Simulation summary

GaIn2O6Sc (R3, No. 146), +2% uniaxial strain parallel to [1-100]
functional: DFT (PBEsol)
atomic volume: 12 A^3/atom

HfS5W (I4mm, No. 107), under 1 GPa
functional: PET-OMAD-S (machine-learned potential)
atomic volume: 33 A^3/atom

NTi
functional: DFT (PBEsol)
atomic volume: 9 A^3/atom
measured: volume = 9.49 Å³/atom (diffraction)

K2N6NiO12Sr (Fm-3, No. 202), under 4.5 GPa
functional: MACE-MPA-0 (machine-learned potential)
atomic volume: 13 A^3/atom
measured: K2N6NiO12Sr (Fm-3) at ambient pressure: volume = 13.18 Å³/atom (diffraction)

AuNbO7Se2 (Cmcm, No. 63)
functional: PBE+D3(BJ)
atomic volume: 14 A^3/atom

bcc Fe (Im-3m, No. 229), (001) biaxial strain, ε = +3%
functional: revTPSS
atomic volume: 11 A^3/atom
measured: unstrained Fe (Im-3m): volume = 11.64 Å³/atom (10 K, diffraction)

O5Ta2 (I4/mmm, No. 139)
functional: PET-MAD-S 1.6 (machine-learned potential)
atomic volume: 19 A^3/atom
measured: O5Ta2 (Pmmm): volume = 12.73 Å³/atom (diffraction)

alpha-quartz O2Si (P3221, No. 154), (0001) biaxial strain, ε = +1%
functional: non-SCC DFTB (tight binding)
atomic volume: 13 A^3/atom
measured: unstrained O2Si (P3221): volume = 12.54 Å³/atom (diffraction)

Mo2O11Ta2 (R-3m, No. 166), under 8 GPa
functional: r2SCAN+D3(BJ)-ATM
atomic volume: 13 A^3/atom

AlBi2FeO6 (R3, No. 146)
functional: DFT (PBE)
atomic volume: 12 A^3/atom

CaMg14Zr (P-6m2, No. 187)
functional: PET-OMAD-S (machine-learned potential)
atomic volume: 23 A^3/atom

CGeSn2 (P-4m2, No. 115)
functional: DFT (PBE)
atomic volume: 23 A^3/atom

CoGe4Ni3 (Pm, No. 6), -2% uniaxial strain parallel to [001]
functional: DFT (PBEsol)
atomic volume: 13 A^3/atom

Cr7W (P2/m, No. 10)
functional: PET-OMat-S (machine-learned potential)
atomic volume: 12 A^3/atom

As3In4Sb (P-43m, No. 215)
functional: DFT (PBEsol)
atomic volume: 30 A^3/atom

AsIn3P2 (C222, No. 21), +1.5% uniaxial strain parallel to [010]
functional: GFN1-xTB (tight binding)
atomic volume: 27 A^3/atom

NbO8Ti2V (Pmmm, No. 47), (100) biaxial strain, ε = +2%
functional: SevenNet-0 (machine-learned potential)
atomic volume: 11 A^3/atom

1T-SSeSn
functional: PET-OMat-S+D3(BJ) (machine-learned potential)
atomic volume: 24 A^3/atom

HfLi5P3 (C2/c, No. 15), (001) biaxial strain, ε = -0.8%
functional: CHGNet 0.3.0+D3(BJ) (machine-learned potential)
atomic volume: 16 A^3/atom

Ca3CrReSe7 (I4mm, No. 107)
functional: DFT (PBEsol)
atomic volume: 24 A^3/atom

B4NbTi (P6/mmm, No. 191)
functional: LAK
atomic volume: 9 A^3/atom

MgO2Zn (R-3m, No. 166)
functional: DFT (PBEsol)
atomic volume: 10 A^3/atom

S3SeW2 (P3m1, No. 156)
functional: rev-vdW-DF2
atomic volume: 18 A^3/atom

RhRu (C2/m, No. 12), (100) biaxial strain, ε = +1.6%
functional: DFT (PBE)
atomic volume: 14 A^3/atom

Al2B3N5 (C2, No. 5), (001) biaxial strain, ε = +3%
functional: PET-OMAD-S (machine-learned potential)
atomic volume: 8 A^3/atom

As4In5P (I-4m2, No. 119)
functional: DFT-LDA
atomic volume: 27 A^3/atom

SiC (P63mc), started as P63mc (form 1)
functional: EDIP (force field)
atomic volume: 10 A^3/atom
measured: SiC (R3m): volume = 10.33 Å³/atom (diffraction)

CrN3TiV (P3m1, No. 156)
functional: PET-OMat-S (machine-learned potential)
atomic volume: 9 A^3/atom

C6Si5Ta (P3m1, No. 156), (0001) biaxial strain, ε = +3%
functional: GFN1-xTB (tight binding)
atomic volume: 12 A^3/atom

Co3Ni2Si10 (C2/m, No. 12), (001) biaxial strain, ε = -1.2%
functional: GFN1-xTB (tight binding)
atomic volume: 14 A^3/atom

CoGe2Pt (P21, No. 4)
functional: DFT-LDA
atomic volume: 14 A^3/atom

Pb3SnTe4 (Pm-3m, No. 221)
functional: MACE-MPA-0 (machine-learned potential)
atomic volume: 35 A^3/atom